InGaSe2, Pb substituting for In in a sheet, 1 in 8 by r2SCAN → cell length a 3.913 angstrom, unit-cell edge length b 10.56 angstrom, height difference Δz between the highest and lowest atoms 3.554 angstrom, mean dopant–neighbour distance over the 4 closest atoms 2.874 angstrom, ΔA_atom/A_atom 0.656 %
BeCdSeTe in P3m1, Sb substituting for Se, 11.1% Sb by r2SCAN → cell length a 4.145 angstrom, lattice parameter c 6.967 angstrom, mean separation between the doped site and its nearest neighbour (NN) 2.377 angstrom, lattice volume change on a per-atom basis 1.039 %
hexagonal NbSSe in P6̄m2 by PBE+D3(BJ) → cell length a 3.360 angstrom, lattice parameter c 12.22 angstrom
cubic titanium dihydride, N at the H position (N(H)), 1 out of 16 by PBE → cell length a 4.477 angstrom, mean dopant–neighbour distance over the 4 closest atoms 1.919 angstrom, lattice volume change on a per-atom basis 3.752 %
YSc4N5 in C2/m by PBE → cell length a 10.79 angstrom, unit-cell edge length b 3.253 angstrom, lattice parameter c 7.982 angstrom
hexagonal TaMoSe₄ in P6̄m2 by rev-vdW-DF2 → cell length a 3.377 angstrom, lattice parameter c 12.94 angstrom
tetragonal HfSnO₄ in I4₁/amd by PBE → cell length a 6.828 angstrom, lattice parameter c 6.870 angstrom, volumetric mass density 7.490 g/cm^3, mean NN distance 1.984 angstrom, shortest nearest-neighbor distance 1.956 angstrom
monoclinic Mo₃ReS₆Se₂ in Cm by r²SCAN+D3(BJ) → cell length a 25.67 angstrom, unit-cell edge length b 3.196 angstrom, lattice parameter c 5.536 angstrom
Mo2Ta2S7Se in P3m1, Br substituting for S (site 7 of 7), 1 in 21 by PBE+D3(BJ) → cell length a 3.242 angstrom, lattice parameter c 24.36 angstrom, mean dopant–neighbour distance over the 3 closest atoms 2.641 angstrom, lattice volume change on a per-atom basis 0.737 %
tetragonal dinickel boride in I4/mcm, Cu at the Ni position (Cu(Ni)), 1 out of 16 by r2SCAN → cell length a 4.941 angstrom, lattice parameter c 4.217 angstrom, mean dopant–neighbour distance over the 15 closest atoms 2.463 angstrom, lattice volume change on a per-atom basis 0.569 %
orthorhombic ordered Ge₀.₇₅Si₀.₂₅ in Imm2 by r2SCAN → cell length a 3.954 angstrom, unit-cell edge length b 13.05 angstrom, lattice parameter c 6.835 angstrom, volumetric mass density 4.633 g/cm^3, mean NN distance 2.410 angstrom, shortest distance between non-H atoms 2.386 angstrom
monoclinic PdNiGe₂ in P2₁/m by PBE → cell length a 5.607 angstrom, unit-cell edge length b 3.550 angstrom, lattice parameter c 6.095 angstrom, volumetric mass density 8.497 g/cm^3, mean NN distance 2.418 angstrom, conventional unit cell angle β 90.29 deg
Mg3Sb2 in P-3m1, In substituting for Mg (7-fold site), 1 in 27 by r2SCAN → cell length a 4.573 angstrom, lattice parameter c 7.260 angstrom, mean dopant–neighbour distance over the 7 closest atoms 3.043 angstrom, lattice volume change on a per-atom basis 0.490 %
orthorhombic Ag₁₂Sn₃Sb in Pmm2 by r2SCAN → cell length a 4.804 angstrom, unit-cell edge length b 6.065 angstrom, lattice parameter c 10.43 angstrom
rhombohedral ordered In₀.₄Ga₀.₂Al₀.₄As in R3m by PBE → cell length a 4.182 angstrom, lattice parameter c 51.34 angstrom, volumetric mass density 4.662 g/cm^3, mean NN distance 2.529 angstrom, shortest nearest-neighbor distance 2.472 angstrom
cubic ordered InSb₀.₇₅P₀.₂₅ in P4̄3m, Zn at the In position (Zn(In)), 25% Zn-doped by PBE → cell length a 6.329 angstrom, mean dopant–neighbour distance over the 4 closest atoms 2.624 angstrom, lattice volume change on a per-atom basis -6.480 %
half-Heusler LuPtBi in F-43m by LDA → cell length a 6.514 angstrom, volumetric mass density 13.92 g/cm^3, mean NN distance 2.821 angstrom, shortest nearest-neighbor distance 2.821 angstrom [observed: a = 6.586 Å (295 K, powder X-ray diffraction refinement)]
HfZrO4 in P21/m, N substituting for O (site 4 of 4), 12.5% N by PBEsol → cell length a 6.401 angstrom, unit-cell edge length b 3.434 angstrom, lattice parameter c 6.322 angstrom, mean dopant–neighbour distance over the 2 closest atoms 2.144 angstrom, lattice volume change on a per-atom basis 2.199 %
hcp Ru in P63/mmc by PBE → cell length a 2.721 angstrom, lattice parameter c 4.298 angstrom, volumetric mass density 12.18 g/cm^3, mean NN distance 2.662 angstrom, shortest nearest-neighbor distance 2.662 angstrom [observed: a = 2.704, c = 4.278 Å (powder, X-ray diffraction), density = 12.2 g/cm³ (hexagonal close packed)]
EuGe2-type calcium disilicide by PBE → cell length a 3.896 angstrom, lattice parameter c 4.943 angstrom, volumetric mass density 2.460 g/cm^3, mean NN distance 2.618 angstrom, average distance from Si to its 3 nearest neighbors 2.407 angstrom [observed: a = 3.85, c = 5.2 Å (diffraction); CaSi2 (R-3m): density = 2.5 g/cm³ (298 K)]
trigonal MgCd₂Se₃ in P3m1, S at the Se position (S(Se)) (next to 4 Cd), 1 out of 12 by PBE → cell length a 4.324 angstrom, lattice parameter c 10.56 angstrom, mean dopant–neighbour distance over the 4 closest atoms 2.585 angstrom, lattice volume change on a per-atom basis -1.127 %
TiMo3N4 in P63/mmc by PBEsol → cell length a 5.664 angstrom, lattice parameter c 5.590 angstrom, volumetric mass density 8.377 g/cm^3, mean NN distance 2.144 angstrom, average distance from Ti to its 6 nearest neighbors 2.137 angstrom
cubic ZnPb in Pm3̄m, Ag at the Zn position (Ag(Zn)), 1 out of 16 by r2SCAN → cell length a 3.612 angstrom, mean dopant–neighbour distance over the 8 closest atoms 3.158 angstrom, lattice volume change on a per-atom basis 0.152 %
trigonal lithium indium telluride in P3m1 by PBE → cell length a 4.572 angstrom, lattice parameter c 7.472 angstrom